DFT results

As measured, MgMoO4 (C2/m) has a volume of 13.23 Å³/atom (293 K, diffraction). At the GGA-PBE level, magnesium molybdate (MgMoO4) in Imm2 shows a cell volume per atom of 30.3 Å³ per atom.
According to r²SCAN, Ti7AlH2 in P4/mmm has a cell volume per atom of 13.8 Å³ per atom.
At the r²SCAN level, GdAg2In in Fm-3m shows a volumetric mass density of 9.47 g/cc, an energy relative to the most stable decomposition products of -17 meV/atom, an energy of cohesion of 3.42 eV per atom and a density of states at the Fermi level of 0.33 per eV per atom.
According to r²SCAN, KTlI2 in Cmm2 has a cell volume per atom of 52.7 Å³ per atom.
According to r²SCAN, Rb2As3 in Fmmm has a volumetric mass density of 3.67 g/cc, an energy relative to the most stable decomposition products of -28 meV/atom and an energy of cohesion of 2.57 eV per atom.
According to HSE, BeMnF4 in I41/amd has an Eg^HSE06 of 6.76 eV.
According to r2SCAN+U, Ga2Cr3O8 in P1 has an energy relative to the most stable decomposition products of 51 meV/atom.
According to r²SCAN, Mn3Co2RhAs3 in Amm2 has a maximum local moment m_max of 3.80 μ_B, a saturation magnetization of 0.91 T, a magnitude of the spin polarization at the Fermi level of 22 % and an energy by which FM order is favored over the best competing order of 11 meV per magnetic atom.
At the r²SCAN level, Cs2VMnH6 in Fm-3m shows a net magnetic moment μ of 0.80 Bohr magnetons per atom.
At the PBEsol+DMFT at 600 K with no U on the anions and a fixed double counting, paramagnetic level, KCo2S2 in I4/mmm (double counting: fixed, kelvin: 600) shows a charge gap of the paramagnetic DMFT solution of 0.0 eV, a DMFT mass enhancement 1/Z of 2.3, a γ per formula unit (DMFT) of 64.5 mJ/(mol K²), a largest long-time local moment (z component, paramagnetic DMFT) of 1.0 μ_B and a maximum DMFT instantaneous local moment √⟨m_z²⟩ of 1.69 μ_B.
According to r²SCAN, U4CPO2 in C2/m has a maximum local moment m_max of 1.80 μ_B, a saturation magnetization of 0.00 T, a magnitude of the spin polarization at the Fermi level of 0.0 % and an energy by which FM order is favored over the best competing order of -16 meV per magnetic atom.
According to r2SCAN+U, BaNiF5 in P42/mmc has a maximum local moment m_max of 0.90 μ_B, a saturation magnetization of 0.00 T and an energy by which FM order is favored over the best competing order of -82.3 meV per magnetic atom.
At the GGA-PBE level, LaOS in I4/mmm shows a formation enthalpy of -2.60 eV per atom.
According to r²SCAN, GdRh2BeSi in I4mm has a maximum local moment m_max of 7.13 μ_B, a saturation magnetization of 1.10 T, a magnitude of the spin polarization at the Fermi level of 20 % and an energy by which FM order is favored over the best competing order of 19 meV per magnetic atom.
At the r²SCAN level, BaSrSbO3N in Imm2 shows a formation enthalpy of -1.95 eV per atom.
At the HSE level, CsInF4 in P4/mmm shows a computed smallest direct band-gap energy Eg,dir of 7.16 eV and a volumetric mass density of 4.44 g/cc.